First-principles data

1. SnGe4Se3Te2 in Cm: OFR2 computed largest spacing between adjacent energy levels near the Fermi level 0.328 eV, computed energy gap between occupied and unoccupied states 0.328 eV
2. ZnWO4 in P2/c: r²SCAN computed largest spacing between adjacent energy levels near the Fermi level 3.294 eV, computed energy gap between occupied and unoccupied states 3.294 eV
3. AsSeCl, neutral As-on-Se antisite in a sheet, 36-atom cell: HSE computed largest spacing between adjacent energy levels near the Fermi level 1.769 eV, largest atomic spin magnetic moment 0.100 μB
4. BeZnS2 in Pna21, neutral Be monovacancy (VBe), 32 atoms per supercell: GGA-PBEsol (remark: doubtful: the moment doesn't fit the electron count, so bands are partly filled on this k-mesh) computed largest spacing between adjacent energy levels near the Fermi level 3.310 eV, computed energy gap between occupied and unoccupied states 0.000 eV
5. GaAl2As2Sb in Imm2: LDA computed largest spacing between adjacent energy levels near the Fermi level 0.996 eV, computed energy gap between occupied and unoccupied states 0.996 eV
6. NbGaF6 in P312, neutral O interstitial (O_i), 24 atoms per supercell: r²SCAN computed largest spacing between adjacent energy levels near the Fermi level 2.825 eV, computed energy gap between occupied and unoccupied states 2.825 eV
7. Ga3Al4PAs6 in Cm, neutral Ga monovacancy (VGa) (next to 4 As), 28 atoms per supercell: GGA-PBEsol computed largest spacing between adjacent energy levels near the Fermi level 1.083 eV, computed energy gap between occupied and unoccupied states 0.000 eV
8. GeGa4Se7 in Pc: HSE computed largest spacing between adjacent energy levels near the Fermi level 2.486 eV, computed energy gap between occupied and unoccupied states 2.486 eV
9. Mg3HgTe4 in P-43m: AM05 computed largest spacing between adjacent energy levels near the Fermi level 1.465 eV, computed energy gap between occupied and unoccupied states 1.465 eV
10. GaAl5N6 in P3m1, neutral Al vacancy (site 1 of 5), 48-atom cell: HSE computed largest spacing between adjacent energy levels near the Fermi level 1.746 eV, computed energy gap between occupied and unoccupied states 1.157 eV, total magnetic moment per cell 2.988 μB, largest atomic spin magnetic moment 0.543 μB
11. Al3P2Sb in P3m1, As at the P position (AsP) (site 1 of 2), 1 out of 18: HSE computed largest spacing between adjacent energy levels near the Fermi level 0.969 eV, computed energy gap between occupied and unoccupied states 0.969 eV
12. Cd2ZnTe3 in C2, Bi at the Cd position (BiCd) (site 1 of 3), 12.5% Bi-doped: HSE computed largest spacing between adjacent energy levels near the Fermi level 1.157 eV, computed energy gap between occupied and unoccupied states 0.000 eV
13. ordered Ga0.25Al0.75N in I-42m: optB86b-vdW computed largest spacing between adjacent energy levels near the Fermi level 3.433 eV, computed energy gap between occupied and unoccupied states 3.433 eV; vs experiment: Ga0.25Al0.75N (alloy, wurtzite, P63mc): band gap = 5.25 eV (film, 300 K, deep-UV photoluminescence)
14. chalcopyrite CdSiAs2, Ga at the Cd position (GaCd), 10% Ga-doped: HSE computed largest spacing between adjacent energy levels near the Fermi level 1.185 eV, computed energy gap between occupied and unoccupied states 0.000 eV; vs experiment: undoped CdSiAs2 (chalcopyrite, I-42d): band gap = 1.55 eV
15. Cd2SeTe in Pmc21, Sb substituting for Se, 1 in 8: HSE (remark: doubtful) computed largest spacing between adjacent energy levels near the Fermi level 0.531 eV
16. CuAlBr4 in P-42c: SCAN0 computed largest spacing between adjacent energy levels near the Fermi level 4.903 eV, computed energy gap between occupied and unoccupied states 4.903 eV; vs experiment: optical gap = 4.39 eV (powder, diffuse reflectance onset)
17. TiO2(B) in C2/m, Se at the O position (SeO) (site 2 of 4), 1 out of 24: HSE computed largest spacing between adjacent energy levels near the Fermi level 2.153 eV, computed energy gap between occupied and unoccupied states 2.153 eV; vs experiment: TiO2 (TiO2 (B), C2/m): band gap = 3.0 eV (n-type)
18. CsCuBr3 in I4/mmm, neutral Br vacancy (site 1 of 2), 30-atom cell: r2SCAN+D4 computed largest spacing between adjacent energy levels near the Fermi level 1.172 eV, computed energy gap between occupied and unoccupied states 0.000 eV; vs experiment: undoped CsCuBr3 (orthorhombic, face-sharing octahedral dimers, C2221): band gap = 1.8 eV (powder, 300 K, diffuse reflectance UV-Vis)
19. In2Te3, Al at the In position (AlIn) (site 1 of 2) in a sheet, 1 out of 14: HSE12 computed largest spacing between adjacent energy levels near the Fermi level 1.754 eV, computed energy gap between occupied and unoccupied states 1.754 eV
20. SrLa2O4 in Fd-3m, Ba substituting for La, 1 in 8: vdW-DF2 computed largest spacing between adjacent energy levels near the Fermi level 3.535 eV, computed energy gap between occupied and unoccupied states 0.017 eV
21. Y2Sc4AlN7 in R-3m, neutral N monovacancy (VN) (site 2 of 4), 42 atoms per supercell: HSE computed largest spacing between adjacent energy levels near the Fermi level 0.727 eV, computed energy gap between occupied and unoccupied states 0.000 eV
22. CdZn3S2Te2 in Pm, neutral Te-on-Zn antisite (site 3 of 3), 32-atom cell: LDA computed largest spacing between adjacent energy levels near the Fermi level 0.267 eV, computed energy gap between occupied and unoccupied states 0.267 eV
23. NaBi2TaO6 in R3, Mo substituting for Ta, 1 in 4: HSE03 (remark: doubtful: the cell isn't fully relaxed) computed largest spacing between adjacent energy levels near the Fermi level 2.213 eV, computed energy gap between occupied and unoccupied states 2.213 eV, total magnetic moment per cell 1 μB, largest atomic spin magnetic moment 0.493 μB
24. CsBC2F8 in P21/m, Cl at the F position (ClF) (site 2 of 5), 1 out of 16: HLE16 computed largest spacing between adjacent energy levels near the Fermi level 6.773 eV, computed energy gap between occupied and unoccupied states 6.773 eV
25. Mg3Cd2HgS6 in Cm, Cu at the Cd position (CuCd) (site 2 of 2), 1 out of 6: HSE computed largest spacing between adjacent energy levels near the Fermi level 1.283 eV, computed energy gap between occupied and unoccupied states 1.062 eV, total magnetic moment per cell 1 μB, largest atomic spin magnetic moment 0.573 μB
26. Ni3V2O8 in Cmce, Ru substituting for V, 1 in 4: HISS computed largest spacing between adjacent energy levels near the Fermi level 2.388 eV, computed energy gap between occupied and unoccupied states 2.388 eV, total magnetic moment per cell 11 μB, largest atomic spin magnetic moment 1.759 μB; vs experiment: undoped Ni3V2O8 (Kagome staircase, commensurate antiferromagnetic state, Cmce): band gap = 2.35 eV (single crystal, 1.6 K, optical absorption)
27. Bi2O2Se in I4/mmm: DD-r2SCANH computed largest spacing between adjacent energy levels near the Fermi level 1.238 eV, computed energy gap between occupied and unoccupied states 1.238 eV
28. Hg5O4Cl2 in Ibam, neutral Hg vacancy (site 1 of 3), 44-atom cell: PBE0-1/3 (remark: doubtful) computed largest spacing between adjacent energy levels near the Fermi level 1.727 eV
29. ordered GaP0.875As0.125 in P1, neutral Ga monovacancy (VGa) (site 2 of 8), 32 atoms per supercell: HSE (remark: doubtful: the moment doesn't fit the electron count, so bands are partly filled on this k-mesh) computed largest spacing between adjacent energy levels near the Fermi level 1.319 eV, computed energy gap between occupied and unoccupied states 0.000 eV, total magnetic moment per cell 2 μB, largest atomic spin magnetic moment 0.398 μB
30. InGaPAs in Pmm2, S at the P position (SP) (next to 2 Ga and 2 In), 1 out of 8: HSE computed largest spacing between adjacent energy levels near the Fermi level 0.893 eV, computed energy gap between occupied and unoccupied states 0.000 eV
31. LiSnBr3 in R3c: optB86b-vdW computed largest spacing between adjacent energy levels near the Fermi level 3.008 eV, computed energy gap between occupied and unoccupied states 3.008 eV
32. Cd3Hg2Te5 in Cm, S substituting for Te (next to 4 Cd), 1 in 15: r2SCAN0+SOC computed largest spacing between adjacent energy levels near the Fermi level 1.333 eV, computed energy gap between occupied and unoccupied states 1.333 eV